Simulation summary

K2AcAlSe4 (P2/m) by PBEsol (remark: doubtful) -> static dielectric constant 30.1
α-rhombohedral boron by PBEsol -> static dielectric constant 9.6 [experiment: B (phase not stated): static permittivity = 12 (at radio frequencies, approximate)]
trigonal SrSnTeO6 (P312, trigonal) by PBEsol -> static dielectric constant 9.5
Ba2La2O2Se3 (C2/m) by r2SCAN -> static dielectric constant 15.1
rhombohedral Sc2Ga2AlN5 (R3m, rhombohedral) by r2SCAN+D3(BJ) -> static dielectric constant 37.9
monoclinic Cd2Sn3O8 (C2/m, monoclinic), under 4.5 GPa by PBEsol -> static dielectric constant 10.4
tetragonal RbKCa2As2 (P4mm, tetragonal) by PBEsol -> static dielectric constant 14.0
cubic Ca4Po3Te (Pm-3m, cubic) by PBEsol (remark: doubtful) -> static dielectric constant 13.5
rhombohedral HgBe3S3Se (R3m, rhombohedral), -1% uniaxial deformation along [11-20] by r2SCAN -> static dielectric constant 10.5
rhombohedral ordered Mg0.5Hg0.5S (R-3m, rhombohedral), (0001) biaxial strain, ε = +0.5% by r2SCAN -> static dielectric constant 8.1
Ba2ZrTiN4 (P4mm) by LDA (remark: doubtful) -> static dielectric constant 33.2
orthorhombic SiCN2 (Pmn2_1, orthorhombic) by r2SCAN -> static dielectric constant 7.8
4H-silicon carbide by PBEsol -> static dielectric constant 10.6 [experiment: static permittivity = 10 (4H)]
triclinic KScGeBr3Cl3 (P1, triclinic) by PBEsol -> static dielectric constant 11.0
monoclinic CdN6 (C2, monoclinic), -2.4% uniaxial deformation along [100] by r2SCAN -> static dielectric constant 8.8
LiCu3TiTe4 (P-43m), +3% biaxial strain in the (111) plane by PBEsol -> static dielectric constant 10.8
rock-salt quicklime (Fm-3m, cubic) by r2SCAN+D3(BJ)-ATM -> static dielectric constant 13.7 [experiment: static permittivity = 11.8 (283 K, dielectric measurement at 2 MHz)]
K2NiF4-type dicalcium silicate, +0.8% uniaxial deformation along [110] by r2SCAN+D4 -> static dielectric constant 14.9
cubic NaMgSb (F-43m, cubic) by PBEsol (remark: doubtful) -> static dielectric constant 14.0
monoclinic RbSbO2 (C2/c, monoclinic) by r2SCAN -> static dielectric constant 9.3
orthorhombic Li2RbPSe2S2 (Fmm2, orthorhombic) by r2SCAN -> static dielectric constant 7.4
thortveitite (scandium disilicate), biaxially strained by +2.4% in the (001) plane, cell otherwise fixed by PBEsol -> static dielectric constant 11.8
tetragonal ordered ZnS0.75Se0.25 (P-4m2, tetragonal) by r2SCAN+D3(BJ) -> static dielectric constant 8.6
tetragonal CsRbLi2Te2 (P4mm, tetragonal), lattice parameters set to CsRbLi2Se2 values by PBEsol -> static dielectric constant 7.4
rhombohedral RbK2LaCl6 (R3, rhombohedral), +1.5% uniaxial deformation along [0001] by PBEsol -> static dielectric constant 5.5
tetragonal ScCuOS (P4/nmm, tetragonal), under 5 GPa by r2SCAN -> static dielectric constant 28.5
orthorhombic Si2CN4 (Aea2, orthorhombic), (001) biaxial strain, ε = -0.5% by PBEsol -> static dielectric constant 6.7
orthorhombic BaCaMgTe3 (Cmcm, orthorhombic), (100) biaxial strain, ε = -1.5% by PBEsol -> static dielectric constant 13.2
tetragonal GaSb2O4Br (P4/mmm, tetragonal) by PBEsol -> static dielectric constant 33.2
triclinic Ca2As3PN8 (P1, triclinic) by r2SCAN -> static dielectric constant 11.1
orthorhombic magnesium germanium nitride (Pna2_1, orthorhombic) by r2SCAN -> static dielectric constant 8.7
rhombohedral RbLi2InBr6 (R-3, rhombohedral) by r2SCAN+D3(BJ)-ATM -> static dielectric constant 6.8